DFT results

When the (110) face of tetragonal Ca3Pd2Ag (P4/mmm) (thickness t = 10.0 Å) is calculated with LDA, the near-Fermi-level density of states (DOS, window half-width ≈ 0.2 eV) is 0.316 states/eV per atom.
When the (100) face of tetragonal Ba2IrO4 (I4/mmm) (thickness t = 8.0 Å) is calculated with HSE06, the computed bandgap is 0.00 eV. Measurements on Ba2IrO4 (I4/mmm) find a band gap of 0.11 eV (film, 295 K, optical absorption edge).
We ran r2SCAN on Ba incorporated on the La sublattice in orthorhombic La2Ni2Au (Cmmm) (25% Ba substitution) and found that its lattice parameter along the a axis is 4.042 Å, its b lattice parameter is 13.94 Å, its unit cell dimension c is 3.958 Å, its mean distance between the dopant and its 10 nearest neighbours is 3.215 Å and its volume change per atom is 3.998 %.
When the (101) face of tetragonal hafnium diantimonide (I4/mcm) (thickness t = 11.3 Å) is calculated with HSE06, the near-Fermi-level density of states (DOS, window half-width ≈ 0.2 eV) is 0.275 states/eV per atom.
When tetragonal CsRbRuCl4Br2 (I-4m2) is calculated with PBEsol, the near-Fermi-level density of states (DOS, window half-width ≈ 0.4 eV) is 0.454 states/eV per atom, the spin polarization near the Fermi level is -88.23 %, the G_VRH is 6.53 GPa, the Young's modulus (Voigt–Reuss–Hill average) is 16.73 GPa, the highest Γ-point phonon frequency of the simulation cell is 321.1 cm^-1 and the largest on-site spin moment is 1.303 Bohr magnetons.
When vanadium incorporated on the Mo sublattice in orthorhombic CaMo2O4 (Imma) (1 out of 8) is calculated with rev-vdW-DF2 (remark: doubtful: the moment doesn't fit the electron count, so bands are partly filled on this k-mesh), the total spin magnetic moment of the cell is 3.446 Bohr magnetons and the largest on-site spin moment is 1.635 Bohr magnetons.
When neutral interstitial Y in rhombohedral Y8CN3 (R-3m) (48-atom host supercell) is calculated with TM, the near-Fermi-level density of states (DOS, window half-width ≈ 0.4 eV) is 0.699 states/eV per atom.
We ran r2SCAN+rVV10 on the (100) face of tetragonal ScZn2Ga2 (I4/mmm) (thickness t = 7.8 Å) (remark: doubtful) and found that its near-Fermi-level density of states (DOS, window half-width ≈ 0.2 eV) is 0.587 states/eV per atom.
We ran SevenNet-0 (machine-learned potential) on orthorhombic LiUFe4P4 (Cmmm) and found that its average volume per atom is 13.2 Å^3/atom.
We ran PET-OMat-S (machine-learned potential) on Nb incorporated on the Hf sublattice in tetragonal HfIrAl5 (P4/mmm) (1 out of 4) and found that its ΔE_sub is 0.61 eV.
When CdPbHg6Se8 (Pm) is calculated with r2SCAN, the mean separation ⟨d⟩ between cadmium and its 4 closest neighbors is 2.681 Å and the mean separation ⟨d⟩ between lead and its 4 closest neighbors is 2.937 Å.
When monoclinic lanthanum diantimonide (P21/c) is calculated with HISS, the computed bandgap is 0.00 eV. In the lab, LaSb2 (Cmce) shows a band gap of 0 eV (a metal, no gap).
When monoclinic LaHS2 (P21/m) is calculated with PBEsol, the minimum distance between any two atoms is 1.356 Å.
We ran PET-MAD-S 1.6 (machine-learned potential) on neutral Mo on the Ir site (site 2 of 2) in hexagonal VMoIr6 (P-6m2) (24-atom cell, chemical potentials of the pure elements) and found that its energy of formation is 0.55 eV.
We ran r2SCAN+rVV10 on Mn incorporated on the Cr sublattice in trigonal RbMgCrF6 (P312) (1 out of 6) and found that its ΔE_sub is 1.23 eV.
When orthorhombic ytterbium orthochromite (Pnma) is calculated with PBEsol, the lattice parameter along the a axis is 5.491 Å, the b lattice parameter is 7.409 Å and the unit cell dimension c is 5.113 Å. As measured, YbCrO3 (Pnma) has a = 5.489, b = 7.471, c = 5.183 Å (powder, X-ray diffraction, on the paper's own axes).
We ran N12 on the (100) face of orthorhombic H2MnOCl2 (Pnma) (thickness t = 13.3 Å) and found that its magnetic moment per atom is 0.83 μB/atom.
We ran HSE06 on neutral Ga on the As site (site 3 of 4) in monoclinic Ga3B5N4As4 (Cm) (32-atom cell, chemical potentials of the pure elements) (remark: doubtful: it includes the strain energy of another functional's geometry) and found that its energy of formation is 0.96 eV.
We ran HSE06 on the (11-20) face of rhombohedral ScInSe2 (R3m) (thickness t = 9.6 Å) and found that its ionization energy is 4.99 eV.
We ran LDA on Zn incorporated on the Al sublattice in cubic Co3Al3Si4 (Im-3m) (1 out of 12) and found that its near-Fermi-level density of states (DOS, window half-width ≈ 0.4 eV) is 0.293 states/eV per atom.
We ran HISS on Ag incorporated on the Pd sublattice in hexagonal BaPd2Al3 (P6/mmm) (1 out of 12) and found that its near-Fermi-level density of states (DOS, window half-width ≈ 0.4 eV) is 0.494 states/eV per atom.
We ran HSE06+D3(BJ) on a sheet of monoclinic ZrVTe4 (P2/m) (layer number N = 1) and found that its computed bandgap is 0.00 eV.
When Ge incorporated on the Au sublattice in monoclinic gold(III) phosphate (C2/c) (1 out of 6) is calculated with HSE06, the lattice parameter along the a axis is 7.775 Å, the b lattice parameter is 5.878 Å, the unit cell dimension c is 7.701 Å, the mean distance between the dopant and its 4 nearest neighbours is 1.784 Å and the volume change per atom is -1.214 %.
We ran LDA on Pb incorporated on the Si sublattice in hexagonal CaAl2Si2 (P63/mmc) (1 out of 12) (remark: doubtful: it includes the strain energy of another functional's geometry) and found that its ΔE_sub is 0.57 eV.
We ran GW (G0W0 from PBEsol) on Y3Sc2In2N7 (R3m) and found that its computed largest energy gap near the Fermi level is 1.580 eV and its computed energy gap between occupied and unoccupied states is 1.580 eV.
When the (11-20) face of hexagonal SrMgZn (P-6m2) (thickness t = 9.6 Å) is calculated with PBEsol, the specific surface energy is 0.70 J/m².
When the (110) face of tetragonal MnFe4Al3 (P4/mmm) (thickness t = 7.9 Å) is calculated with r2SCAN (remark: doubtful), the E_vac − E_F is 4.43 eV.
When the (11-20) face of rhombohedral BaPtZnIn (R3m) (thickness t = 6.7 Å) is calculated with vdW-DF3-opt2, the near-Fermi-level density of states (DOS, window half-width ≈ 0.2 eV) is 0.492 states/eV per atom.
When the (100) face of tetragonal Au3Ag5 (I-4m2) (thickness t = 8.1 Å) is calculated with r2SCAN, the E_vac − E_F is 4.36 eV.
When Ti4GeN2O (Amm2) is calculated with LDA, the near-Fermi-level density of states (DOS, window half-width ≈ 0.4 eV) is 0.502 states/eV per atom.
We ran optB88-vdW on a neutral Ga-on-In antisite in InGa3N4 (Pmm2) (32-atom cell) and found that its computed largest energy gap near the Fermi level is 1.080 eV and its computed energy gap between occupied and unoccupied states is 1.080 eV. In the lab, In0.25Ga0.75N (alloy, wurtzite, P63mc) shows a band gap of 2.71 eV (film, spectroscopic ellipsometry).
We ran HSE06 on AlGe9Si2 (P-1) (far pair) (remark: doubtful: it includes the strain energy of another functional's geometry) and found that its pair interaction energy E_int (negative values indicate attraction) is 0.084 eV.